## monoclinic Cd4 S1 Te4 Zn1 (space group Cm, no. 8), neutral Zn-on-Cd antisite (site 2 of 4), supercell of 30 atoms
PBEsol results
calculated maximum gap around the Fermi energy: 0.584 eV
calculated occupied-unoccupied gap: 0.584 eV

## LaVO4 (space group P21/c)
rMS-RPBEl results
calculated maximum gap around the Fermi energy: 3.843 eV
calculated occupied-unoccupied gap: 3.843 eV
measured: band gap = 3.5 eV (monoclinic monazite, powder)

## orthorhombic Ba1 Mg1 O7 Te2 (space group Ama2, no. 40), O-site As (site 1 of 5), sublattice concentration 1/28
r2SCAN+D3(BJ) results
calculated maximum gap around the Fermi energy: 1.165 eV
calculated occupied-unoccupied gap: 1.165 eV

## orthorhombic Ga1 N1 O1 Zn1 (space group Pca21, no. 29)
LDA results
calculated maximum gap around the Fermi energy: 1.297 eV
calculated occupied-unoccupied gap: 1.297 eV